1. Rb2InBiBr6 in Fm-3m, on the lattice of Rb2InBiI6: M06-2X calculated energy band gap 4.6 eV
2. BaLiBi in P63/mmc, +5.4% shear strain between [0001] and [1-100]: DFT (LDA) (remark: doubtful) electron band mass 0.30 m0
3. Co1 Sc1 Zn1 in Imma, -1% biaxial strain in the (100) plane: DFT-r2SCAN D(E) averaged from about 0.2 eV below to about 0.2 eV above EF 0.664 states/eV per atom, strain energy per atom 2.104 meV/atom, half-trace of the in-plane stress tensor (compression negative) -2.114 GPa
4. MgCN₂ (magnesium cyanamide) in R3̄m, -3% uniaxial strain along [0001]: rev-vdW-DF2 electron band mass 0.97 m0
5. SbCl₅ (antimony pentachloride) in P6₃/mmc, at 0.5 GPa: vdW-DF-cx electron band mass 0.47 m0
6. B1 Ni4 Si1 in P4/mmm: DFT-HSE06 D(E) averaged from about 0.2 eV below to about 0.2 eV above EF 0.160 states/eV per atom
7. Fe6 In1 Sb1 in P4/mmm, +3.6% biaxial strain in the (001) plane: PET-OMat-S (machine-learned potential) atomic volume 14 Å^3/atom
8. PbO₂ (lead dioxide) in Pnma, +3% uniaxial strain along [010]: BEEF-vdW (remark: doubtful: the average over energy may be far from the value at the Fermi level itself, and can even change the other way) D(E) averaged from about 0.4 eV below to about 0.4 eV above EF 0.563 states/eV per atom
9. C2 Ta1 Zr3 in P3̄m1: OFR2 calculated energy band gap 0.0 eV
10. CuC₂N₃ (copper(I) dicyanamide) in Pnma, at 4 GPa: MACE-MPA-0 (machine-learned potential) atomic volume 12 Å^3/atom
11. Ba2 Ca1 O6 Ta1 in C2/m, +0.5% biaxial strain in the (001) plane: DFT-PBEsol atomic volume 15 Å^3/atom
12. Ir1 Mo4 Ru1 Ta1 W1 in Pmm2: DFT-HSE06 calculated energy band gap 0.0 eV
13. Co7 Fe2 Pt3 in Cm, -2% biaxial strain in the (001) plane: DFT-PBEsol distance from Co to its farthest first-shell neighbor 2.710 Å, strain perpendicular to the (001) plane 1.573 %
14. GdAg2In in P4/mmm, P4/mmm order with 67% unlike pairs: HISS magnetic moment per atom 1.9 μB/atom
15. tetragonal yttrium dicarbide: HISS calculated energy band gap 0.0 eV; vs measured: band gap 0 eV (CaC2 type (C11a), body-centred tetragonal, a metal, no gap)
16. Cu1 Pt5 in P4/mmm: DFT-r2SCAN ρ 19.53 g/cm^3, mean nearest-neighbour distance 2.706 Å, lattice parameter a 2.770 Å, lattice parameter c 11.51 Å, minimum distance from Pt to any other atom 2.642 Å
17. PdF₂ (palladium(II) fluoride) in Fm3̄m: DFT-r2SCAN atomic volume 12 Å^3/atom; vs measured: PdF2 (P42/mnm): volume 13.87 Å³/atom (diffraction)
18. Nb3 Ni1 V5 in Imm2: DFT-PBEsol D(E) averaged from about 0.2 eV below to about 0.2 eV above EF 1.070 states/eV per atom
19. C40 chromium disilicide: PBEsol+DMFT calculated energy band gap 0.3 eV; vs measured: band gap 0.35 eV (C40, thermal gap, resistivity and Hall effect)
20. Pt4Au3 in R3: PET-OMAD-S (machine-learned potential) frequency of the lowest Γ-point optical mode (negative values denote imaginary frequencies) 83.84 cm-1
21. Fe3 Mn1 Si4 in R3, +1.6% biaxial strain in the (0001) plane: DFT-PBEsol atomic volume 11 Å^3/atom
22. Cu1 Se1 Te1 V6 in P6̄: DFT-HSE06 calculated energy band gap 0.0 eV
23. PtS₂ (platinum disulfide) in P6₃mc: SCAN electron band mass 0.33 m0
24. Cu3PSe4 in Pmn21, +1% uniaxial strain along [100]: DFT-HSE06 (remark: doubtful: the result may owe much to the strain of another method's geometry) calculated energy band gap 1.1 eV; vs measured: unstrained Cu3PSe4 (Pmn21): band gap 1.35 eV (optical band gap)